DFT results

* Lu2 S4 Zn1 (space group Fd-3m, #227): HSE06@PBE calculated minimum vertical band gap 1.649 eV; vs expt.: Lu2 S4 Zn1 (olivine type, Pnma): band gap 3.7 eV
* S6 Ta2 W1 (space group Cm, #8): PBE+D3(BJ) average volume per atom 18.1 A^3/atom
* I2 P1 Pb1 Sc1 (space group P-6m2, #187): HSEsol calculated minimum vertical band gap 1.379 eV
* As1 Ba2 Cl2 Cs1 (space group P-6m2, #187): MACE-MPA-0 (machine-learned potential) enthalpy of formation -1.76 eV atom⁻¹
* Al2 La1 Lu1 O6 (space group R32, #155): PBE+D3(BJ) calculated minimum vertical band gap 4.978 eV
* BaSrSn2S6 (space group P-6m2): PBEsol (remark: doubtful: the gap is so narrow that the bands may be crossed or inverted) calculated energy gap 0.05 eV
* C1 Na1 Pt3 (space group P6/mmm, #191): SevenNet-0 (machine-learned potential) wavenumber of the lowest-lying optical phonon at the Brillouin zone centre (negative if imaginary) -141.8 1/cm
* FePO4 (space group Cmcm): revTPSS calculated energy gap 0.00 eV
* Mn1 Nb1 Ta1 V3 (space group R3m, #160), (0001)-plane biaxial strain: -2%: PBEsol DOS near EF (about ±0.2 eV) 0.500 states/eV per atom
* Tb2FeHg8 (space group P4/mmm): PBE enthalpy of formation -0.14 eV atom⁻¹
* O7 P2 Si1 (space group P6_3/m, #176): PBEsol calculated energy gap 6.00 eV
* MgAg2SiTe4 (space group Ama2): SevenNet-0 (machine-learned potential) (remark: doubtful: it relaxed to a cell whose proportions differ from the given one's by over 8%) Voigt–Reuss–Hill shear modulus 8.00 GPa, isotropic Young's modulus in the Voigt–Reuss–Hill (VRH) scheme 22.40 GPa, maximum zone-centre phonon frequency ω_max of the modelled cell 318.5 1/cm, energy relative to the I-4 ordering 74.86 meV/atom
* C2 Hf1 Si1 (space group P6_3mc, #186), (0001)-plane biaxial strain: -1.6%: PBEsol (remark: doubtful) strain energy Es 5.934 meV/atom
* O6 Pb1 Sr2 Zr1 (space group Pmm2, #25): PBEsol (remark: doubtful) harmonic mean of the directional hole effective masses 1.415 mₑ
* Li3 Nb1 S2 Te2 (space group Cmm2, #35): PET-OMat-S (machine-learned potential) enthalpy of formation -0.88 eV atom⁻¹
* ordered W0.5Mo0.5N (space group P3m1, #156), +2.25% axial strain in the [0001] direction: MACE-MPA-0 (machine-learned potential) strain energy Es 4.874 meV/atom, stress along the uniaxial loading direction (positive for tension) 5.750 GPa
* NbSnS2 (space group P63/mmc), at 4.5 GPa: PBEsol calculated energy gap 0.00 eV
* Al1 Cu1 F4 (space group Cmmm, #65), 2 GPa: HSE06 calculated energy gap 2.92 eV
* C12 Cd1 Li1 (space group P6/mmm, #191): PBE enthalpy of formation -0.08 eV atom⁻¹
* ferroelectric LiNbO3 (space group R3c, #161), -3% axial strain in the [1-100] direction: r2SCAN length of lattice vector a 5.031 angstrom, c-axis length 13.99 angstrom, calculated density 4.717 g/cm^3, mean nearest-neighbour distance 1.899 angstrom, shortest O nearest-neighbour distance 1.863 angstrom, distance from O to its farthest first-shell neighbor 2.274 angstrom; vs expt.: unstrained LiNbO3 (R3c): density 4.65 g/cm³ (single crystal, 298 K); unstrained LiNbO3 (rhombohedral ferroelectric, R3c): a = 5.153, c = 13.871 Å (hexagonal setting, powder X-ray diffraction)
* CaMgHf2P4 (space group P4/mmm), +4.5% shear strain between [110] and [001]: LDA calculated energy gap 0.00 eV
* Li2 Nb1 O6 Ta1 (space group R-3, #148): SevenNet-0 (machine-learned potential) Voigt–Reuss–Hill shear modulus 81.18 GPa, isotropic Young's modulus in the Voigt–Reuss–Hill (VRH) scheme 200.5 GPa, C11 227.1 GPa, C12 47.60 GPa, C13 89.35 GPa, C33 234.9 GPa
* As1 I1 Ni1 Pt1 (space group P3m1, #156), 4 GPa: PBE DOS near EF (about ±0.2 eV) 0.574 states/eV per atom, mean magnitude of the group velocity on the Fermi surface 3.686 10⁵ m/s
* Co1 I4 Ni1 (space group C2/m, #12), (100)-plane biaxial strain: +3%: rev-vdW-DF2 magnetic moment per atom 0.49 μ_B/atom
* ordered InSb0.25P0.75 (space group P-43m, #215): r2SCAN bulk modulus B 61 GPa
* C6 Nb5 (space group P6_3/mcm, #193): PBEsol average volume per atom 11.7 A^3/atom
* O3-NaCoO2, 5 GPa: PBE average volume per atom 9.3 A^3/atom
* Al1 Bi2 O6 Sc1 (space group R3, #146), constrained to the ScBi2FeO6 lattice: PBE calculated energy gap 2.94 eV
* Ga1 P1 (space group R-3m, #166): PBEsol length of lattice vector a 3.830 angstrom, c-axis length 19.07 angstrom, calculated density 4.141 g/cm^3, mean nearest-neighbour distance 2.287 angstrom, shortest P nearest-neighbour distance 2.205 angstrom, distance from P to its farthest first-shell neighbor 2.369 angstrom; vs expt.: Ga1 P1 (zincblende, F-43m): density 4138 kg/m³ (298 K)
* Pb3 S2 Te1 (space group I4/mmm, #139): r²SCAN+rVV10 calculated energy gap 0.40 eV
* Mg4SeTe3 (space group P-4m2), +0.75% biaxial strain in the (100) plane: HSE06@PBE calculated minimum vertical band gap 2.909 eV
* Cd1 Pb1 S1 Se1 (space group R3m, #160): r²SCAN+rVV10 enthalpy of formation -0.65 eV atom⁻¹